We ran DFT (PBEsol) on LaYAl2O6 (space group Fm-3m) and found that its electron effective mass is 0.48 m₀.
We ran PBE+U on K2Cr2Ga2O7 (space group P-3m1) and found that its unit cell dimension a is 5.958 Å and its unit cell dimension c is 9.000 Å.
We ran DFT (PBEsol) on monoclinic Mg2MnSe3 (space group C2/m, #12) ((100) plane strained biaxially by +1%) and found that its unit cell dimension a is 6.648 Å, its lattice parameter b is 11.58 Å, its unit cell dimension c is 3.802 Å, its density ρ is 4.705 g/cm³, its ⟨d_NN⟩ is 2.696 Å and its shortest Mn nearest-neighbour distance is 2.681 Å.
When tetragonal Al2AsNa2Si (space group P4mm, #99) is calculated with PET-OMat-S (machine-learned potential), the bulk modulus K is 34 GPa.
We ran DFT (PBEsol) on orthorhombic B4CoFeNi2 (space group Pmm2, #25) and found that its N(E) within ~0.2 eV of E_F is 0.474 states/eV per atom, its DOS spin polarization near E_F is 0.37 % and its largest local magnetic moment (spin contribution) is 1.133 Bohr magnetons.
When orthorhombic Ge2O8SiSn (space group Cmm2, #35) is calculated with DFT (PBE), the harmonic average of the effective mass of holes over crystal directions is 1.392 m₀.
When rhombohedral SeSn2Te (space group R-3m, #166) is calculated with DFT (PBE), the density ρ is 6.101 g/cm³, the ⟨d_NN⟩ is 3.098 Å, the unit cell dimension a is 4.409 Å, the unit cell dimension c is 43.08 Å and the mean Sn-site bond distance (CN = 6) is 3.116 Å.
We ran DFT (PBEsol) on In2GaAlO6 (space group R3) (at 4 GPa) and found that its unit cell dimension a is 5.148 Å, its unit cell dimension c is 13.93 Å, its density ρ is 6.581 g/cm³, its ⟨d_NN⟩ is 1.950 Å, its shortest In nearest-neighbour distance is 2.089 Å and its longest center-to-vertex distance in the In coordination polyhedron is 2.280 Å.
We ran rigid-ion Morse (force field) on MgCoTi2O6 (space group R3) and found that its elastic constant C44 is 51.92 GPa, its Voigt-Reuss-Hill Poisson ratio ν_VRH is 0.297, its longitudinal sound velocity v_l (polycrystalline) is 7.782 km s⁻¹, its polycrystalline transverse sound velocity is 4.183 km s⁻¹ and its Debye temperature from elastic constants is 633.2 K.
When NaRb3H4 (space group Fmm2) is calculated with DFT (PBE), the ΔE_f is -0.13 eV/atom.
We ran PET-MAD-S 1.6 (machine-learned potential) on orthorhombic Cu6TaTi (space group Pmm2, #25) (shear strain of +3.6% between the [100] and [001] directions) and found that its energy relative to the unstrained structure is 2.029 meV/atom and its shear stress is 1.416 GPa.
When orthorhombic AlB2N3 (space group Cmc2_1, #36) (shear strain of +1.2% between the [010] and [001] directions) is calculated with DFT (PBE), the ⟨d_NN⟩ is 1.616 Å, the shortest B nearest-neighbour distance is 1.557 Å and the longest center-to-vertex distance in the B coordination polyhedron is 1.649 Å.
When rhombohedral Li2O6TeTi (space group R3, #146) is calculated with MACE-MPA-0+D3(BJ) (machine-learned potential) (remark: without LO-TO splitting), the highest optical phonon frequency at Γ is 784 cm⁻¹.
When Ta3Nb3Al4 (space group Amm2) is calculated with r2SCAN meta-GGA, the density ρ is 9.113 g/cm³, the ⟨d_NN⟩ is 2.594 Å, the unit cell dimension a is 3.487 Å, the lattice parameter b is 9.864 Å, the unit cell dimension c is 9.849 Å and the mean Al-site bond distance (CN = 9) is 2.691 Å.
We ran DFT (PBE) on InLuO3 (space group P3m1) and found that its lowest optical-branch frequency at the BZ center (negative for an imaginary mode) is 96.13 cm⁻¹, its mean electronic dielectric constant ε_∞ is 4.952 and its zero-frequency electronic refractive index (directional average) is 2.225.
When zinc-blende GaAs (space group F-43m) is calculated with DFT (PBEsol) (remark: without LO-TO splitting), the highest optical phonon frequency at Γ is 264 cm⁻¹. As measured, it has a highest zone-centre phonon of 269 cm⁻¹ (far-infrared ellipsometry).